We ran r2SCAN on Li3NiCoMnO6 (C2, no. 5) and found that its spin moment of Ni is 1.60 μB and its spin moment of Mn is 2.54 μB.
We ran revPBE on W10O29 (P2/m) and found that its spin moment of W is 0.00 μB.
We ran vdW-DF-cx on Pb2MnO4 (P-421c, no. 114) and found that its volume is 14.9 Å³ per atom. Measurements on Pb2MnO4 (P-421c) find a volume of 14.98 Å³/atom (diffraction).
When lithium orthothiogermanate (Pnma, no. 62) is calculated with r2SCAN, the energy of formation is -1.21 eV per atom.
When rutile-type osmium(IV) oxide is calculated with HSE06, the spin moment of Os is 0.89 μB.
When Ag2WO4 (Pnn2) is calculated with vdW-DF3-opt2, the calculated least direct gap is 1.68 eV. When it is measured, the optical gap is 3.22 eV (at an unstated temperature, on a commercial sample).
When antifluorite dimagnesium germanide (Fm-3m, no. 225) (geometry optimized with r2SCAN) is calculated with G0W0 from r2SCAN, the calculated band gap is 0.76 eV. Measurements on it find a band gap of 0.54 eV (polycrystal).
We ran RPBE on dicesium carbonate (P21/c, no. 14) and found that its calculated least direct gap is 2.90 eV.
When ZnB12O14(OH)10 (P21/c, no. 14) is calculated with PBE0, the calculated least direct gap is 8.66 eV.
When δ-NaAsSe2 is calculated with revPBE, the lattice constant a is 6.031 Å, the lattice constant b is 26.074 Å and the lattice constant c is 12.484 Å. Experiment gives NaAsSe2 (Pbca) a = 5.83, b = 24.27, c = 11.82 Å (diffraction, on the paper's own axes).
When α-dimanganese silicate is calculated with optB88-vdW, the longitudinal speed of sound is 6.60 km/s, the transverse speed of sound is 3.24 km/s and the Debye temperature is 475 K. Experiment gives it a longitudinal speed of sound of 6.99 km/s (300 K, isotropic average, from elastic constants), a transverse speed of sound of 3.636 km/s (olivine, single crystal, 298 K, Hill average of single-crystal constants, resonance) and a Debye temperature of 535.2 K (olivine, single crystal, 298 K, from elastic constants, Hill average of single-crystal constants, resonance).
We ran vdW-DF-cx on indium sesquitelluride (Imm2, no. 44) and found that its energy of formation is -0.23 eV per atom. When In2Te3 (F-43m) is measured, the formation enthalpy is -191.6 kJ/mol (298.15 K).
We ran rev-vdW-DF2 on yttrium iron garnet (Y3Fe5O12) and found that its spin moment of Fe is 3.49 μB. Measurements on it find an ordered moment of 3.75 μB (garnet, for Fe, octahedral (a) site, polarized neutron diffraction).
When rock-salt ZrN (Fm-3m) is calculated with HSEsol, the isotropic shear modulus is 172 GPa, the isotropic Young's modulus is 430 GPa, the isotropic Poisson's ratio is 0.252, the elastic constant C11 is 615 GPa, the elastic constant C12 is 125 GPa and the elastic constant C13 is 125 GPa. Experiment gives ZrN (Fm-3m) a shear modulus of 160 GPa, a Young's modulus of 510 GPa (fcc), a Poisson's ratio of 0.26, a C11 of 471 GPa (295 K, neutron scattering) and a C12 of 88 GPa (295 K, neutron scattering).
We ran r2SCAN+rVV10 on Ag2VI3O11 (Pbca, no. 61) and found that its cohesive energy is 3.56 eV per atom.
We ran r2SCAN+D4 on lithiophilite (lithium manganese(II) phosphate) and found that its energy of formation is -2.47 eV per atom.
When MgCu2-type LuAl2 is calculated with LAK, the lattice constant a is 7.739 Å. Experimentally, it has a = 7.742 Å (powder XRD).
When rutile (titanium(IV) oxide) is calculated with BEEF-vdW, with its ensemble's spread, the energy of formation is -3.02 eV per atom. Experimentally, it has a formation enthalpy of -945 kJ/mol (rutile, 298.15 K).
We ran vdW-DF2 on Li2ZnSnSe4 (Pc) and found that its lattice constant a is 6.955 Å, its lattice constant b is 7.291 Å, its lattice constant c is 11.004 Å and its cell angle β is 129.11 degrees. As measured, Li2ZnSnSe4 (Pc) has a = 6.685, b = 7.03 Å (single crystal, 296 K, single-crystal X-ray diffraction, on the paper's own axes).
When KV4O10 (Cmcm) is calculated with revTPSS, the net moment is 0.07 μB per atom.
We ran r2SCAN on senarmontite (antimony sesquioxide) and found that its energy of formation is -1.40 eV per atom. Experimentally, it has a formation enthalpy of -1409.2 kJ/mol for Sb4O6 (cubic, 298 K).
When ScCo2 (Fd-3m) is calculated with rev-vdW-DF2, the energy of formation is -0.38 eV per atom. Experiment gives ScCo2 (Fd-3m) a formation enthalpy of -97.5 kJ/mol (give or take 0.022, by direct synthesis calorimetry).
We ran PBE+D3 on EuZnGeS4 (Fddd, no. 70) and found that its volume is 21.9 Å³ per atom. Experimentally, it has a volume of 23.04 Å³/atom (296 K, diffraction).
We ran r2SCAN+D3 on L12 PdCu3 (Pm-3m) and found that its volume is 12.1 Å³ per atom. As measured, it has a volume of 12.56 Å³/atom (diffraction).